We ran HSE06+BSE on yttrium lutetium aluminum oxide (Y2LuAlO6) in No. 148 ((10-10) in-plane biaxial strain of -2%) and found that its BSE refractive index at 589 nm is 2.094. When ordered Al0.75In0.25P0.25As0.25Sb0.5 in No. 8 is calculated with DFT-r2SCAN, the average bond length from In to its 4 closest atoms is 2.707 angstrom and the average bond length from Al to its 4 closest atoms is 2.551 angstrom. When IrPtAl2 intermetallic in No. 123 is calculated with DFT-r2SCAN, the average DOS within approximately ±0.2 eV of the Fermi level is 0.194 states/eV per atom and the average vF is 10.87 10⁵ m/s. We ran DFT-PBEsol on gallium aluminum nitride (GaAl2N3) in No. 21 and found that its Hill-averaged shear modulus GH is 114.4 GPa, its polycrystalline Young's modulus (Hill) is 287.7 GPa, its ν_VRH is 0.257, its HV (empirical estimate) is 17.28 GPa and its polycrystalline longitudinal elastic wave velocity vl is 9.067 km/s. We ran r2SCAN-L on NbPt3 intermetallic in No. 221 (cell parameters taken from NbIr3) and found that its average DOS within approximately ±0.2 eV of the Fermi level is 1.292 states/eV per atom and its average vF is 2.617 10⁵ m/s. When Ga2Se2S in No. 8 ((100) in-plane biaxial strain of -4.5%) is calculated with r2SCAN+D3(BJ), the lattice constant b is 3.584 angstrom, the c is 5.874 angstrom and the average nearest-neighbor distance is 2.335 angstrom. We ran DFT-HSE06 on NbMo2 intermetallic in No. 67 and found that its computed Eg is 0.00 eV. We ran DFT-r2SCAN on tantalum titanium boride (TaTiB4) in No. 191 and found that its basal-plane ρe-ph at 300 K is 5.529 uOhm cm, its λe-ph is 0.323 and its electronic mean free path at T = 300 K is 16.18 nm. We ran r2SCAN+D3(BJ)-ATM on barium tin tungsten oxide (BaSnWO6) in No. 149 and found that its mean atomic volume is 15.6 A^3/atom. When ZrMoS4 in Pmmn is calculated with rVV10, the average DOS within approximately ±0.4 eV of the Fermi level is 0.603 states/eV per atom, the Hill-averaged shear modulus GH is 20.93 GPa, the polycrystalline Young's modulus (Hill) is 55.12 GPa and the ν_VRH is 0.317. We ran PET-OMAD-S (machine-learned potential) on ZrCu2Ga intermetallic in No. 225 and found that its formation energy per atom is -0.34 eV per atom. When Al5P2As2Bi in No. 160 ((0001) in-plane biaxial strain of -1.5%) is calculated with HSEsol, the average DOS within approximately ±0.2 eV of the Fermi level is 0.054 states/eV per atom, the strain energy is 5.368 meV per atom and the average in-plane stress (tensile positive) is -2.433 GPa. When ordered Cd0.25Zn0.5Hg0.25Se0.25Te0.75 in No. 8 ((001) in-plane biaxial strain of -1%) is calculated with DFT-r2SCAN, the mean atomic volume is 30.0 A^3/atom. When palladium copper silver oxide (Pd3CuAg2O6) in No. 10 is calculated with SevenNet-0 (machine-learned potential), the formation energy per atom is -0.39 eV per atom. We ran DFT-PBEsol on ordered BeHg0.5Zn0.5Te2 in No. 8 and found that its bulk elastic modulus is 51 GPa. When AlTe in Fm-3m (-1.5% uniaxial strain along [001]) is calculated with SCAN, the average DOS within approximately ±0.2 eV of the Fermi level is 0.418 states/eV per atom, the average vF is 10.32 10⁵ m/s, the strain energy is 1.635 meV per atom and the uniaxial tensile stress (negative in compression) is -1.582 GPa. We ran r2SCAN+D3(BJ)-ATM on L11 CuAu and found that its mean atomic volume is 14.7 A^3/atom. When CuAu (P4/mmm) is measured, the volume is 14.39 Å³/atom (diffraction). When LuRhAu2 intermetallic in No. 123 (cell parameters taken from ScRhAu2) is calculated with DFT-HSE06, the average DOS within approximately ±0.2 eV of the Fermi level is 0.130 states/eV per atom. When ZrAs2O6F2 in P-3m1 (at 6 GPa) is calculated with HSE06+D3, the ρ is 4.589 g/cm^3, the average nearest-neighbor distance is 1.693 angstrom, the distance from fluorine to the closest atom in its first coordination shell is 1.709 angstrom and the longest center-to-vertex distance in the F coordination polyhedron is 1.709 angstrom. We ran SCAN+rVV10 on barium lanthanum zirconium oxide (Ba2LaZrO6) in No. 12 (at 8 GPa) and found that its mean atomic volume is 15.6 A^3/atom. We ran DFT-PBEsol on barium iridium hydride (BaIrH6) in No. 166 and found that its minimum optical phonon frequency ω_min at the Γ point (imaginary modes negative) is -1342 cm^-1. We ran DFT (LDA) on Ti3Al5 in Pmm2 (on the lattice of Cu3Al5) and found that its average DOS within approximately ±0.2 eV of the Fermi level is 0.853 states/eV per atom. When NbWSiN in No. 25 is calculated with DFT-r2SCAN, the mean atomic volume is 13.2 A^3/atom. When TiCr2 in Fd-3m (+1% uniaxial strain along [111]) is calculated with DFT-HSE06, the minimum optical phonon frequency ω_min at the Γ point (imaginary modes negative) is 240.3 cm^-1. We ran MACE-MPA-0 (machine-learned potential) on CuAsS in P-3m1 and found that its mean atomic volume is 19.9 A^3/atom. As measured, CuAsS (Pnma) has a volume of 19.37 Å³/atom (diffraction). When niobium titanium molybdenum sulfide (NbTiMoS6) in No. 156 is calculated with rVV10, the mean atomic volume is 19.3 A^3/atom. When AgHg2GaTe4 in I-42m (-2.4% biaxial strain in the (001) plane) is calculated with DFT-r2SCAN, the ε⊥ (normal to the (001) plane) is 3.207 %. When ordered In0.2Ga0.8As in No. 119 (cell parameters taken from InGa4P5) is calculated with DFT-PBEsol (remark: without LO-TO splitting), the highest Γ-point phonon frequency is 303 cm^-1. When VRh3 intermetallic in No. 221 (-1.2% axial strain in the [001] direction) is calculated with HISS, the minimum optical phonon frequency ω_min at the Γ point (imaginary modes negative) is 136.7 cm^-1. We ran optB86b-vdW on ZrSn2Se6 in C2/m (remark: doubtful: it includes the strain energy of another functional's geometry) and found that its formation energy per atom is -0.65 eV per atom. When W3TiS6Te2 in No. 156 is calculated with rVV10, the formation energy per atom is -0.71 eV per atom. When YZnAsO in P4/nmm (on the lattice of YZnPO) is calculated with GW (G₀W₀@HSE06), the computed direct gap Eg,dir is 1.962 eV. As measured, unstrained YZnAsO (P4/nmm) has a band gap of 1.9 eV (optical).